Crystal	Space group	experiment	Method	Result
CoLa2CaO6	No. 14	-	r²SCAN+U	formation energy -2.87 eV/atom
Ru5V4Mg	No. 123	-	r²SCAN	root-mean-square Fermi velocity 3.07 10⁵ m/s; plasma frequency along a 4.33 eV; plasma frequency along b 4.33 eV; plasma frequency along c 1.59 eV
(001) ScSbTe3 surface	No. 62	-	r²SCAN+rVV10	ionization energy 5.12 eV
Pd2Ti3	No. 123	-	PBEsol	bulk modulus 160 GPa
GdKS2	No. 166	GdKS2 (R-3m): optical gap 3.76 eV (at room temperature, from photoluminescence excitation spectra, on an Eu-doped single crystal)	HSE06	calculated band gap 3.26 eV
Ti2MgN3	No. 164	-	isotropic Eliashberg theory in r²SCAN	superconducting temperature by isotropic Eliashberg theory 12.1 K
ZnNi3Sc3	No. 63	-	linear response in r²SCAN	electron-phonon coupling λ 0.32
Hg3MgTe4	No. 215	-	HSEsol	calculated band gap 0.73 eV
Pt7Mg	No. 225	-	r²SCAN+rVV10, with independent particles	film's extinction coefficient k at 365 nm 2.79; film's refractive index n at 365 nm 1.57
BaV3O8	P21/m	-	r²SCAN+U, from the elastic constants	longitudinal sound speed of a polycrystal 5.21 km/s; shear sound speed of a polycrystal 2.77 km/s; Debye temperature from the elastic constants 376 K
perovskite strontium stannate	No. 62	-	a fit to the RPA's screening (on r²SCAN's bands)	inverse range of the screening 1.43 Å⁻¹
Ag2BaTe2	No. 62	-	HSE06+D3	formation energy -0.94 eV/atom
La3YO6	R-3	-	MPB, on r²SCAN with the gap of HSE06	shortest wavelength at which a waveguide's dispersion is anomalous 601 nm
AlLa3S6	No. 36	-	r²SCAN+rVV10	volume 25.9 Å³/atom
Ca2CdP2	Cmc21	-	r²SCAN with independent particles and HSE06's gap	spread of the onset of absorption between polarisations 0.07 eV; electronic permittivity by independent particles 8.26
SnAg2Se2S	No. 36	-	r²SCAN+rVV10	shear modulus 11 GPa; Young's modulus 31 GPa